DFT results

With PBEsol+D3(BJ), we obtain for AgGaP2Se5S in P1 an E_f of -0.21 eV atom⁻¹.

Calculations on PdAu2Zn in I-4m2 with r2SCAN meta-GGA yield an in-plane ρ_0 × λ (⊥ c) of 14.40 10⁻¹⁶ Ω m² and a ρ_0λ along c of 7.416 10⁻¹⁶ Ω m².

With BEEF-vdW, we obtain for Ta3WAs4 in C2 an electronic DOS in a window of about ±0.2 eV centered on the Fermi energy of 0.443 states/eV per atom.

Calculations on CaZrCo2 in P4/mmm with DFT (PBEsol) (remark: doubtful) yield an electronic DOS in a window of about ±0.2 eV centered on the Fermi energy of 0.623 states/eV per atom and an average band velocity magnitude at E_F of 2.733 10⁵ m/s.

With MACE-MPA-0 (machine-learned potential), we obtain for Nb3RuMo4 in P4/mmm an E_f of -0.02 eV atom⁻¹.

With r²SCAN-L, we obtain for Nb2SiP in P4mm an E_f of -0.50 eV atom⁻¹.

Calculations on LaZnPN in R3m with SOGGA yield an E_f of -0.69 eV atom⁻¹.

With TASK, we obtain for Ti6HfNb2In3 in Cmmm (+2.4% biaxial strain in the (001) plane, other dimensions held) an electronic DOS in a window of about ±0.4 eV centered on the Fermi energy of 0.995 states/eV per atom.

With PET-OMat-S (machine-learned potential), we obtain for Pd2Fe7 in P-31m (on the lattice of Co2Fe7) (remark: without LO-TO splitting) a highest optical phonon frequency at Γ of 377 1/cm.

Calculations on Na2LiInBr2Cl4 in P1 (+1.6% uniaxial strain along [100]) with r²SCAN+D3(BJ)-ATM yield a calculated lowest direct bandgap of 3.934 eV.

Calculations on ScRhCuZn in F-43m with DFT (PBEsol) yield a lowest ω_opt(Γ) (< 0 if imaginary) of 125.4 1/cm.

With PET-MAD-S 1.6+D3(BJ) (machine-learned potential), we obtain for InHSe in P-1 a lowest ω_opt(Γ) (< 0 if imaginary) of 37.09 1/cm.

Calculations on Zr2CuAs4 in P-4m2 (+0.75% biaxial strain in the (001) plane) with HSE06 hybrid DFT yield a V/N of 18.6 Å³/atom.

Calculations on PbTiF6 in Fm-3m with r²SCAN+rVV10+SOC yield a directionally averaged hole effective mass (harmonic mean) of 0.678 m_0.

With PET-OMat-S (machine-learned potential), we obtain for Ga4Al2P5Sb in P3m1 (on the lattice of Ga4Al2As5Sb) (remark: without LO-TO splitting) a highest optical phonon frequency at Γ of 367 1/cm.

Calculations on RuRhInSn in F-43m with rev-vdW-DF2 yield an elastic stiffness constant C44 of 61.56 GPa, a Poisson's ratio (Hill) of 0.364, a v_L (polycrystal) of 4.667 km s⁻¹, a transverse acoustic velocity v_T in polycrystalline form of 2.159 km s⁻¹ and a Debye temperature Θ_D from the average sound velocity of 283.6 K.

Calculations on YZrTe in P4/nmm with HSE06 hybrid DFT yield a calculated band gap E_g of 0.00 eV.

With rVV10, we obtain for Tl2Pb2S3 in C2/m a K_0 of 28 GPa.

Calculations on L10 IrMn in P4/mmm with r2SCAN meta-GGA yield a V/N of 13.7 Å³/atom. Experimentally, IrMn (P4/mmm) has a volume of 13.53 Å³/atom (diffraction).

With PBEsol+SOC, we obtain for TbRu2B2 in I4/mmm a total magnetic moment per atom of 1.21 μB/atom.

Calculations on HfZr3O8 in I-42m with DFT-LDA (remark: doubtful: it includes the strain energy of another functional's geometry) yield an E_f of -3.89 eV atom⁻¹.

Calculations on Ge2BiSbSe5 in Cm (-1% uniaxial strain along [100]) with SevenNet-0 (machine-learned potential) yield a V/N of 28.0 Å³/atom.

Calculations on YSbO4 in I41/amd with DFT (PBEsol) yield a K_0 of 130 GPa.

Calculations on Ti3Mo2Pt in P4/mmm with optB88-vdW yield an electronic DOS in a window of about ±0.2 eV centered on the Fermi energy of 1.026 states/eV per atom.

With rSCAN, we obtain for W2CrSi2C5 in P3m1 a total magnetic moment per atom of 0.17 μB/atom.

Calculations on Hf2ZrVN2 in Pm with DFT (PBEsol) yield a lowest ω_opt(Γ) (< 0 if imaginary) of 69.84 1/cm, an EPC constant λ of 0.326 and an electron mean free path (EMFP) at 300 K of 5.087 nm.

Calculations on CoNiCuAl3 in P3m1 with SevenNet-0 (machine-learned potential) yield a V/N of 12.2 Å³/atom.

With r2SCAN meta-GGA, we obtain for TaTiMo4 in P-3m1 a V/N of 16.0 Å³/atom.

Calculations on Au2AgZn in P4/mmm with r2SCAN meta-GGA yield a V/N of 16.5 Å³/atom.

With GW (G0W0@r²SCAN), we obtain for Rb2LiIrO6 in Fm-3m a calculated band gap E_g of 1.42 eV.

With r2SCAN meta-GGA, we obtain for Ta2CoIr3 in R-3m (remark: doubtful: the cells may be in different spin or electronic states, so their differences needn't come from the stated change) a V/N of 14.9 Å³/atom.

With mBJ, we obtain for IrPSe in P213 an effective mass of electrons of 0.68 m_0.